According to r²SCAN, Ba2ZnSn(010) [P21/m] (9.6 Å thick film) has an IP of 2.46 eV. According to mTASK, GaAl2As3(010) [Pmn21] (12.1 Å thick film) has an IP of 5.40 eV. At the MS0 level, Si_N (site 3 of 7) in Sc3In2Ga2N7 [R3m] (dopant: Si, 4.76%) shows a net spin magnetic moment per cell of 0.920 μ_B and a largest local magnetic moment (spin contribution) of 0.153 μ_B. According to r²SCAN, CaIrIn4 [Pmma] has a D(E) averaged from about 0.4 eV below to about 0.4 eV above EF of 0.248 states/eV per atom. According to HISS, a (100) film of Co3PtNi2 (about 11 Å thick (on the ordered crystal's own axes), with Fe for the outermost Ni) (remark: doubtful: the cells may be in different spin or electronic states, so their differences needn't come from the stated change) has a D(E) averaged from about 0.2 eV below to about 0.2 eV above EF of 0.216 states/eV per atom, a spin polarisation of the electronic states near the Fermi level of -5.37 % and a largest local magnetic moment (spin contribution) of 3.369 μ_B. At the r²SCAN+D3(BJ) level, W_Ca in cubic CaSiO3 perovskite [Pm-3m] (1 out of 8) shows a net spin magnetic moment per cell of 4 μ_B and a largest local magnetic moment (spin contribution) of 2.965 μ_B. According to HSE06, RbO2F2(100) [C2/m] (10.0 Å thick film) (remark: doubtful: it includes the strain energy of another functional's geometry) has a surface energy σ of 0.07 J m⁻². According to rVV10, Ru_S (site 2 of 3) in HfS3 [P21/m] (dopant: Ru, 4.17%) has a net spin magnetic moment per cell of 2 μ_B and a largest local magnetic moment (spin contribution) of 1.142 μ_B. According to r²SCAN, Sn2Si7C [R3m] has a formation energy from the elements of 0.23 eV/atom. At the N12 level, ScInTe2(11-20) [R-3m] (10.4 Å thick film) shows a D(E) averaged from about 0.2 eV below to about 0.2 eV above EF of 0.281 states/eV per atom. At the r²SCANh level, SrY2O4 [Fd-3m] shows a calculated largest gap near EF of 5.134 eV and a calculated highest occupied to lowest unoccupied eigenvalue gap of 5.134 eV. Measurements on SrY2O4 (Pnma) find a band gap of 6.1 eV (vacuum-ultraviolet reflectance). According to HSE06, V_Cd[0] (site 2 of 6) in ordered CdS0.5Se0.5 [Pmm2] (simulation box of 32 atoms) has a calculated largest gap near EF of 1.814 eV and a calculated highest occupied to lowest unoccupied eigenvalue gap of 0.000 eV.